DFT results

crystal	symmetry	method	formation energy per atom [eV/atom]	measured
Sc3InGa2N6	P3m1	r²SCAN	-1.1	-
Cd5HgS6	Cm, #8	PBE	-0.5	-
Cu3Pt	Fm-3m	PBEsol	-0.1	Cu3Pt (Pm-3m): formation enthalpy = -43.2 kJ/mol
LaMgGa	P-6m2, #187	PBEsol	-0.4	-